crystal & space group & case & observed & method & result \\
\hline
Ti$_6$AuIn & Pm$\bar{3}$, No. 200 & - & - & PBEsol & bulk modulus 134 GPa \\
MgAl10O16 & R3m & - & - & G0W0 with the Bethe-Salpeter equation (from r2SCAN) & computed optical gap by G0W0 and the Bethe-Salpeter equation 7.61 eV; computed binding energy of the exciton that the optical gap counts 0.56 eV \\
C40 VSi2 & P6422 & - & band gap = 0 eV (a metal, no gap) & r2SCAN+rVV10 & computed band gap 0.00 eV \\
CrTi$_2$F$_9$ & C2, No. 5 & - & - & r2SCAN+U & largest atomic moment 2.38 μB; magnetisation 0.07 T; lead of parallel spins over the best other order -18 meV per magnetic atom \\
orthorhombic dinickel germanide & - & (1 0 0) surface plane, NSP calculation & - & r2SCAN & work function 4.80 eV \\
TiV$_2$C$_2$ & R$\bar{3}$m, No. 166 & (01$\bar{1}$8) surface plane & - & r2SCAN & work function 3.94 eV \\
Sr2CuO4 & I4/mmm & - & - & r2SCAN & formation energy -2.02 eV/atom \\
magnesium thioaluminate & Pnma, No. 62 & - & band gap = 4.14 eV (single crystal, 300 K, optical energy gap) & HSE06 & computed band gap 4.06 eV \\
rock-salt zirconium nitride & - & - & density = 7.09 g/cm³ (cubic, 298 K), cohesive energy = 7.25 eV per atom (NaCl type) & r2SCAN & density 7.25 g/cm³; energy above competing phases 16 meV/atom; cohesive energy 7.18 eV/atom; states at Fermi level 0.32 per eV per atom \\
Sr$_5$(BO$_3$)$_3$Cl & C222$_1$, No. 20 & - & - & PBE0 & computed band gap 6.37 eV \\
Bi$_2$CdO$_5$ & Pbca, No. 61 & - & - & r2SCAN & density 8.48 g/cm³; energy above competing phases 9 meV/atom; cohesive energy 3.62 eV/atom \\
Na$_2$Ni$_3$O$_5$ & P$\bar{1}$, No. 2 & - & - & r2SCAN+U & shear modulus 91 GPa; Young's modulus 225 GPa \\